Calculated properties

At the DFT-PBEsol level, PdAuSn8 [C222] shows a unit-cell edge length a of 6.502 Å, a lattice constant b of 11.58 Å, a length of lattice vector c of 6.432 Å, a ρ of 8.594 g/cc, an average nearest-neighbour interatomic distance of 2.796 Å and a minimum first-shell coordination distance d_min of Pd of 2.788 Å.

According to DFT-PBEsol, ZrNbSi₂O₈ [I4̄m2] (+1.2% uniaxial strain along [001]) has a unit-cell edge length a of 6.571 Å, a length of lattice vector c of 5.989 Å, a ρ of 4.731 g/cc, an average nearest-neighbour interatomic distance of 1.715 Å, a minimum first-shell coordination distance d_min of Zr of 2.130 Å and a longest Zr bond length in the first coordination shell of 2.255 Å.

According to DFT-r2SCAN, Ti₃SrBa₂O₉ [Cmmm] (-1% biaxial strain in the (001) plane) has a unit-cell edge length a of 5.562 Å, a lattice constant b of 16.67 Å, a length of lattice vector c of 3.997 Å, a ρ of 5.824 g/cc, an average nearest-neighbour interatomic distance of 2.128 Å and a minimum first-shell coordination distance d_min of Ba of 2.780 Å.

According to DFT-PBE, ZrNbC2 [R-3m] has a unit-cell edge length a of 3.235 Å, a length of lattice vector c of 15.92 Å, a ρ of 7.186 g/cc, an average nearest-neighbour interatomic distance of 2.274 Å, a minimum first-shell coordination distance d_min of C of 2.256 Å and a longest C bond length in the first coordination shell of 2.327 Å.

When NiYC2 (Amm2) is measured, a = 3.572, b = 4.507, c = 6.032 Å (single crystal, 320 K, single-crystal X-ray diffraction, on the paper's own axes). According to DFT-r2SCAN, NiYC₂ [Amm2] has a unit-cell edge length a of 3.609 Å, a lattice constant b of 4.490 Å, a length of lattice vector c of 5.985 Å, a ρ of 5.878 g/cc, an average nearest-neighbour interatomic distance of 1.825 Å and a minimum first-shell coordination distance d_min of Ni of 1.930 Å.

When FePt (P4/mmm) is measured, a = 2.719, c = 3.722 Å (ordered FePt, small tetragonal cell). When FePt (tetraferroplatinum, tetragonal, P4/mmm) is measured, the density is 15.16 g/cm³. At the DFT-PBEsol level, L10 FePt [P4/mmm] shows a unit-cell edge length a of 2.686 Å, a length of lattice vector c of 3.717 Å, a ρ of 15.54 g/cc, an average nearest-neighbour interatomic distance of 2.657 Å, a minimum first-shell coordination distance d_min of Pt of 2.657 Å and a longest Pt bond length in the first coordination shell of 2.686 Å.

At the DFT-r2SCAN level, W3MoO12 [P4/mmm] (+1.2% biaxial strain in the (110) plane) shows a unit-cell edge length a of 7.620 Å, a length of lattice vector c of 3.850 Å, a ρ of 6.238 g/cc, an average nearest-neighbour interatomic distance of 1.909 Å, a minimum first-shell coordination distance d_min of W of 1.905 Å and a longest W bond length in the first coordination shell of 1.925 Å.

In experiments on CuAl (η, C2/m), the density is 5.31 g/cm³. According to DFT-PBE, CuAl [Pmmn] has a unit-cell edge length a of 2.876 Å, a lattice constant b of 3.684 Å, a length of lattice vector c of 5.174 Å, a ρ of 5.483 g/cc, an average nearest-neighbour interatomic distance of 2.534 Å and a minimum first-shell coordination distance d_min of Al of 2.534 Å.

At the DFT-r2SCAN level, WTi3Si4 [Pmm2] (-1% uniaxial strain along [001]) shows a unit-cell edge length a of 3.025 Å, a lattice constant b of 8.125 Å, a length of lattice vector c of 4.787 Å, a ρ of 6.207 g/cc, an average nearest-neighbour interatomic distance of 2.616 Å and a minimum first-shell coordination distance d_min of Si of 2.593 Å.

According to DFT-PBEsol, Al₂YLaO₆ [I4̄2m] (-0.8% biaxial strain in the (001) plane) has a unit-cell edge length a of 5.215 Å, a length of lattice vector c of 7.583 Å, a ρ of 6.083 g/cc, an average nearest-neighbour interatomic distance of 1.989 Å, a minimum first-shell coordination distance d_min of O of 1.884 Å and a longest O bond length in the first coordination shell of 1.896 Å.

At the DFT-PBEsol level, ordered TiVSi₁.₅Ge₀.₅ [Pmm2] (-3% uniaxial strain along [001]) shows a unit-cell edge length a of 3.521 Å, a lattice constant b of 4.307 Å, a length of lattice vector c of 7.188 Å, a ρ of 5.401 g/cc, an average nearest-neighbour interatomic distance of 2.480 Å and a minimum first-shell coordination distance d_min of Ti of 2.508 Å.

At the DFT-PBE level, a sheet of BiSbSeTe2 shows a unit-cell edge length a of 4.287 Å, an average nearest-neighbour interatomic distance of 3.038 Å and a vertical distance between the top and bottom atoms of 7.191 Å.

According to DFT (LDA), ordered W₀.₁₂₅Mo₀.₈₇₅ [P2/m] (+2.4% biaxial strain in the (100) plane) has a unit-cell edge length a of 2.646 Å, a lattice constant b of 9.038 Å, a length of lattice vector c of 5.299 Å, a ρ of 11.40 g/cc, an average nearest-neighbour interatomic distance of 2.646 Å and a minimum first-shell coordination distance d_min of W of 2.646 Å.

According to PBE+U, Cr₄Cd₂O₉F₂ [C2/m] has a unit-cell edge length a of 14.67 Å, a lattice constant b of 3.768 Å, a length of lattice vector c of 10.23 Å and a conventional-cell β of 133.1 deg.

According to r²SCAN+D3(BJ), ordered WS₀.₂₅Se₁.₅Te₀.₂₅ [Cm] (-1.5% biaxial strain in the (100) plane) has a unit-cell edge length a of 27.13 Å, a lattice constant b of 3.262 Å, a length of lattice vector c of 5.644 Å, a ρ of 9.306 g/cc, an average nearest-neighbour interatomic distance of 2.506 Å and a minimum first-shell coordination distance d_min of W of 2.397 Å.

According to DFT-PBEsol, W2MoO9 [Cmmm] (+1.5% biaxial strain in the (001) plane) has a unit-cell edge length a of 7.518 Å, a lattice constant b of 12.99 Å, a length of lattice vector c of 3.796 Å, a ρ of 5.444 g/cc, an average nearest-neighbour interatomic distance of 1.911 Å and a minimum first-shell coordination distance d_min of O of 1.898 Å.